Computed values

optB86b-vdW gives Ta (Im-3m) a volume per atom of 18.0 Å³ per atom. In the lab, Ta (Im-3m) shows a volume of 18.01 Å³/atom (diffraction).

PBE+D3(BJ) gives B$_2$NP (Pmm2) a volume per atom of 11.9 Å³ per atom.

DFT-PBE predicts that SrPbF$_4$ (R$\bar{3}$m) (+1% biaxial strain in the (0001) plane) has a volume per atom of 17.6 Å³ per atom.

PET-OMAD-S (machine-learned potential) predicts that Ta4VC5 (I4/mmm) (+1% uniaxial strain along [100]) has a volume per atom of 10.6 Å³ per atom.

PBE+D3(BJ) predicts that Ba$_2$AuAlCl$_8$ (P4mm) has a volume per atom of 26.9 Å³ per atom.

DFT-PBEsol gives InGa$_3$Sb$_2$P$_6$ (P$\bar{4}$m2) a volume per atom of 23.9 Å³ per atom.

DFT (LDA) predicts that InAlPSb (Pmm2) has a volume per atom of 26.1 Å³ per atom.

DFT-PBEsol gives Ba$_5$Bi$_3$ (P6$_3$/mcm) a volume per atom of 43.6 Å³ per atom.

PET-OMAD-S (machine-learned potential) gives indium (In) (P6/mmm) a volume per atom of 26.2 Å³ per atom. When In (I4/mmm) is measured, the volume is 26.02 Å³/atom (diffraction).

EAM (force field) predicts that ZrTiCu$_2$ (Amm2) (+1.6% biaxial strain in the (100) plane) (remark: doubtful: it relaxed to a cell whose proportions differ from the given one's by over 8%) has a volume per atom of 15.7 Å³ per atom.

DFT-PBE predicts that B2 AlCo (Pm-3m) has a volume per atom of 11.6 Å³ per atom.

PET-OMAD-S (machine-learned potential) predicts that WMo (P2/m) (+3% biaxial strain in the (001) plane) has a volume per atom of 16.0 Å³ per atom.